LiLaZnAs$_{2}$ in Pmmm, at 5 GPa; PBEsol; a-axis length: 4.002 Å; length of lattice vector b: 3.897 Å; c-axis length: 5.914 Å; density: 6.500 g/cm³; mean nearest-neighbour distance: 2.656 Å; avg. NN distance at the Zn site (8 neighbors): 2.665 Å
Mg$_{2}$Sb$_{2}$O$_{7}$ in C2/m; HSE06@PBE; calculated lowest direct bandgap: 4.246 eV
PbSnO$_{3}$ in P4mm, on the lattice of PbTiO3; PBEsol (remark: doubtful; without LO-TO splitting); highest-frequency Γ mode without LO–TO splitting: 798 cm⁻¹
ZrSi$_{2}$O$_{6}$ in C222; MACE-MPA-0 (machine-learned potential); volume: 17.5 A^3/atom
MoReS$_{4}$ in P-6m2; rev-vdW-DF2; net magnetization: 0.06 μB/atom
Pb$_{2}$TiSnO$_{6}$ in Amm2; PBE0; calculated lowest direct bandgap: 3.939 eV
caesium hexachloroplatinate in Fm-3m, -0.75% uniaxial strain along [001]; PBE (remark: without LO-TO splitting); highest-frequency Γ mode without LO–TO splitting: 317 cm⁻¹; vs experiment: unstrained Cs2PtCl6 (Fm-3m): highest zone-centre phonon 335 cm⁻¹ (powder, Raman)
TaW$_{3}$S$_{7}$Se in P3m1; rev-vdW-DF2; formation energy from the elements: -0.96 eV atom⁻¹